Calculated properties

Crystal	Symmetry	Case	Method	Remark	Result	measured
L11 PtAg	R-3m	-	r2SCAN meta-GGA	-	mean atomic volume 16.0 Å^3/atom	-
NaGeB<sub>3</sub>	R-3m	temperature: 300	Boltzmann equation in r²SCAN	-	direction-averaged lattice contribution to the thermal conductivity at 300 K from Boltzmann transport theory at the r2SCAN level 13.26 W m-1 K-1; κ<sub>lat</sub> along the lowest-conductivity axis (T = 300 K, r²SCAN) 9.20 W m-1 K-1; κ<sub>L</sub> anisotropy (max/min) at 300 K from the r²SCAN phonon BTE 1.66; r2SCAN BTE mode-averaged phonon linewidth normalized by frequency at 300 K 1.68 %; relative coherence contribution to the lattice thermal conductivity at 300 K (BTE, r2SCAN) 1.76 %	-
ordered In<sub>0.25</sub>Ga<sub>0.75</sub>As	I-42m	temperature: 300	Boltzmann equation in PET-MAD, on a structure that the potential relaxed and DFT didn't	-	off-diagonal fraction κ<sub>OD</sub>/κ<sub>L</sub> at 300 K (phonon Boltzmann transport, MLFF) 0.88 %; relative contribution of four-phonon processes to the scattering of heat-carrying modes at 300 K, from the Boltzmann transport equation with a machine-learned potential 10.5 %; phonon mean free path at 50% cumulative lattice thermal conductivity at 300 K (BTE, machine-learning potential) 207.7 nm; BTE-calculated a-axis lattice thermal conductivity κ<sub>L</sub> at T = 300 K using a machine learning potential (MLP) 19.77 W m-1 K-1; bb component of the lattice thermal conductivity tensor at 300 K (BTE with MLIP force constants) 19.77 W m-1 K-1; c-axis κ<sub>lat</sub> at 300 K from Boltzmann transport with a machine-learned force field 17.91 W m-1 K-1	-
MgInGaTe2Se2	P1	-	r²SCAN+rVV10	-	net magnetization 0.00 μB/atom	-
ReRb<sub>3</sub>O<sub>5</sub>	P2<sub>1</sub>/c	-	r²SCAN0	-	computed VBM–CBM gap 5.40 eV	-
Cu<sub>3</sub>La<sub>2</sub>Si<sub>5</sub>	P4mm	-	DFT (PBEsol)	-	mean atomic volume 16.9 Å^3/atom	-
Al<sub>2</sub>Mg<sub>3</sub>B<sub>8</sub>O	R-3m	-	r2SCAN meta-GGA	-	mean atomic volume 9.0 Å^3/atom	-
monoclinic WO<sub>3</sub>	P2<sub>1</sub>/c	-	HSE06, on the structure from r²SCAN+U, of the electrons alone, at long wavelengths	-	refractive index from the HSE06 hybrid functional 2.235; HSE06 birefringence 0.260	refractive index 2.5 (single crystal, 298 K, mean of principal indices, modified Chaulnes method), size of the birefringence 0.42 (single crystal, 298 K, maximum birefringence, modified Chaulnes method)
Ta<sub>2</sub>BaNaO<sub>5</sub>N	P4mm	-	r2SCAN meta-GGA	-	net magnetization 0.00 μB/atom	-
BiSnIn	P6<sub>3</sub>/mmc	(10-10) surface plane	r²SCAN+rVV10	-	E<sub>vac</sub> − E<sub>F</sub> 4.04 eV	-
PbTl<sub>4</sub>Hg<sub>3</sub>	Im-3m	-	r2SCAN meta-GGA	-	net magnetization 0.00 μB/atom	-
TmSiO	P6<sub>3</sub>mc	-	r2SCAN meta-GGA	4f levels left out	computed VBM–CBM gap 0.70 eV	-
NiZn<sub>2</sub>Mg<sub>6</sub>O<sub>9</sub>	P-3m1	-	r2SCAN meta-GGA	-	largest site-resolved magnetic moment 1.63 μB; magnetization 0.00 T; FM stabilisation energy against the most favourable competing order -2 meV per magnetic atom	-
(NO)(PF6)	P213	-	the Bethe-Salpeter equation for an X-ray absorption spectrum (on r²SCAN's bands)	-	BSE absorption cross-section at the first O K-edge peak 10.39 Mb	-
Rb$_3$KGa$_4$O$_8$	P2$_1$/c	-	r²SCAN+rVV10	-	mean atomic volume 15.7 Å^3/atom	-
Nb<sub>4</sub>MgLi<sub>2</sub>O<sub>8</sub>	P2/m	(001) surface plane	r2SCAN meta-GGA	-	ionisation energy 1.45 eV	-
KSe<sub>2</sub>	Cmc2<sub>1</sub>	-	r²SCAN+rVV10	-	heat of formation -0.76 eV/atom	-
ThAlGa<sub>3</sub>BaN<sub>6</sub>	P1	-	r2SCAN meta-GGA	-	heat of formation -0.98 eV/atom	-
SnMg<sub>3</sub>Li<sub>2</sub>B<sub>4</sub>	P-3m1	(0001) surface plane	r2SCAN meta-GGA	-	specific surface energy 0.74 J/m²	-
Au<sub>2</sub>BaSiSe<sub>4</sub>	I222	-	r2SCAN meta-GGA	-	ε<sub>∞</sub> (r2SCAN) 6.83	-
YCa<sub>3</sub>O<sub>4</sub>	I4/mmm	wavelength: 633, thickness: 10	DFT (PBEsol)	-	CIELAB red–green component 54; b* (yellowness/blueness) 66; C* value in CIELAB colour space 85; total solar absorptance of a smooth, flat surface 42 %; light transmittance τ<sub>v</sub> of a layer of thickness 10 nm under daylight illumination 97 %; bandwidth of hyperbolic dispersion 0.00 eV	-
InSmS<sub>3</sub>	Pnma	-	HSE06+D3	4f levels left out	computed E<sub>g</sub>^dir 1.97 eV	-
TiLiB<sub>4</sub>	P6/mmm	(0001) surface plane	r2SCAN meta-GGA	-	specific surface energy 0.91 J/m²	-
Ca2Mg(CO3)3	Cc	-	Slack's formula on r²SCAN's elastic constants	-	κ<sub>L</sub> (Slack, 300 K) 2.3 W m-1 K-1	-
Al<sub>2</sub>Cu	P4/mmm	-	r²SCAN+rVV10	-	computed VBM–CBM gap 0.00 eV	Al2Cu (Al2Cu type, I4/mcm): band gap 0 eV (a metal, no gap)
IrRhV<sub>2</sub>	Amm2	-	r2SCAN meta-GGA	-	heat of formation -0.53 eV/atom	-
PaC	Fm-3m	(100) surface	r2SCAN meta-GGA	-	E<sub>vac</sub> − E<sub>F</sub> 2.03 eV	-
B<sub>6</sub>C	Cmcm	-	r2SCAN meta-GGA	-	mean atomic volume 7.7 Å^3/atom	volume 8.21 Å³/atom (diffraction)
Ca3V2O8	C2/c	-	r²SCAN+U	-	shear modulus 32 GPa; modulus of elasticity 85 GPa	-
GaSrC<sub>3</sub>	P6/mmm	-	r2SCAN meta-GGA	-	shear modulus 66 GPa; modulus of elasticity 165 GPa	-
AlCu<sub>3</sub>	P6<sub>3</sub>/mmc	-	r2SCAN meta-GGA	-	net magnetization 0.00 μB/atom	-
chalcopyrite SnZnN<sub>2</sub>	I-42d	-	r²SCAN+rVV10	-	crystallographic density D<sub>x</sub> 6.57 g/cc; formation energy with respect to competing phases 7 meV/atom; atomisation energy per atom 3.80 eV/atom	-